Computed values

crystal	space group	case	lab value	theory	remark	result
TiSi<sub>3</sub>NbC<sub>5</sub>	P3m1	-	-	GGA-PBEsol	-	electronic density of states near the Fermi level (within about 0.2 eV) 0.319 states/eV per atom
MnCr<sub>2</sub>O<sub>8</sub>	P-3	spins up-up-down	-	r2SCAN+rVV10	-	highest spin magnetic moment among all atomic sites 2.685 Bohr magnetons; energy relative to the ferromagnetically initialized state 5.476 meV per Mn atom
Ag<sub>5</sub>InF<sub>8</sub>	C2/m	-	-	HSE	-	a 10.33 Å; unit-cell parameter b 7.518 Å; lattice parameter c 7.247 Å; density 5.680 g/cc; ⟨d<sub>NN</sub>⟩ 2.223 Å; conventional-cell β 123.1 deg
GaAl<sub>4</sub>BP<sub>6</sub>	Cm	-	-	GGA-PBEsol	-	effective mass of electrons 0.38 m0
Zr2Rh4NiPd	Cmmm	-	-	r²SCAN	-	a 7.643 Å; unit-cell parameter b 7.930 Å; lattice parameter c 3.955 Å; density 10.52 g/cc; ⟨d<sub>NN</sub>⟩ 2.718 Å
Pb<sub>2</sub>Hg<sub>2</sub>S<sub>3</sub>Se	R3m	-	-	r²SCAN	doubtful: the gap is so narrow that the bands may be crossed or inverted	computed E<sub>g</sub> 0.12 eV
Mg<sub>2</sub>Pb<sub>5</sub>S<sub>5</sub>Se<sub>2</sub>	Cm	-1% uniaxial strain along [010]	-	WC	-	computed E<sub>g</sub> 0.51 eV
Ti5S4Se6	Cm	Cm order with 50% unlike pairs	-	vdW-DF-C09	-	electronic density of states near the Fermi level (within about 0.4 eV) 0.322 states/eV per atom
Ca2Pt2GaSn3	Cm	at 1.5 GPa	-	GGA-PBEsol	-	electronic density of states near the Fermi level (within about 0.2 eV) 0.308 states/eV per atom
Nb<sub>3</sub>W<sub>2</sub>Mo<sub>4</sub>	P-3m1	-	-	MACE-MPA-0 (machine-learned potential)	-	G<sub>Hill</sub> 109.0 GPa; E<sub>Hill</sub> 292.2 GPa; elastic stiffness constant C<sub>11</sub> 446.4 GPa; elastic stiffness constant C<sub>12</sub> 223.5 GPa; elastic stiffness constant C<sub>13</sub> 252.2 GPa; elastic stiffness constant C<sub>33</sub> 400.4 GPa
dicobalt boride	P6<sub>3</sub>/mmc	-	Co2B (tetragonal CuAl2-type, I4/mcm): ordered moment = 0.8 μB (for Co)	r2SCAN+SOC	-	electronic density of states near the Fermi level (within about 0.2 eV) 0.399 states/eV per atom; highest spin magnetic moment among all atomic sites 1.329 Bohr magnetons; maximum on-site orbital magnetic moment (absolute value) 0.045 Bohr magnetons
Hf<sub>2</sub>Sn	I4/mmm	-	-	GGA-PBEsol	-	bulk elastic modulus 121 GPa
rock-salt cadmium(II) telluride	Fm-3m	+1.5% biaxial strain in the (111) plane	unstrained CdTe (F-43m): volume = 34.01 Å³/atom (diffraction)	HSE	-	mean atomic volume 28.4 A^3/atom
C9H7P3	P-1	-	-	HSE06+D3	-	a 4.211 Å; unit-cell parameter b 9.394 Å; lattice parameter c 13.78 Å; density 1.298 g/cc; ⟨d<sub>NN</sub>⟩ 1.234 Å; shortest P nearest-neighbour distance 1.540 Å
In6AlP3As4	R3m	at 3 GPa	-	GGA-PBEsol	-	mean atomic volume 20.2 A^3/atom
TlIBr<sub>6</sub>	P-1	-	-	RS-DDH	-	computed E<sub>g</sub>^dir 3.067 eV